At the PET-OMAD-S (machine-learned potential) level, Ga1 Pt2 Sc1 [P4/mmm, tetragonal] (remark: without LO-TO splitting) shows a highest zone-center phonon frequency of 293 cm⁻¹.
According to MACE-MPA-0+D3(BJ) (machine-learned potential), Ag2 B1 Ga1 O4 [I-4, tetragonal] (+1.5% biaxial strain in the (001) plane, other dimensions held) (remark: without LO-TO splitting) has a highest zone-center phonon frequency of 814 cm⁻¹.
According to LDA, S [Cmme, orthorhombic] (at 0.5 GPa) (remark: without LO-TO splitting) has a highest zone-center phonon frequency of 727 cm⁻¹. As measured, S (Fddd) at ambient pressure has a highest zone-centre phonon of 477 cm⁻¹ (the highest of the modes with A_g symmetry, below 20 K, by vibrational spectroscopy).
According to PBEsol, Al1 Mg1 Ni2 [P63/mmc, hexagonal] (remark: without LO-TO splitting) has a highest zone-center phonon frequency of 359 cm⁻¹.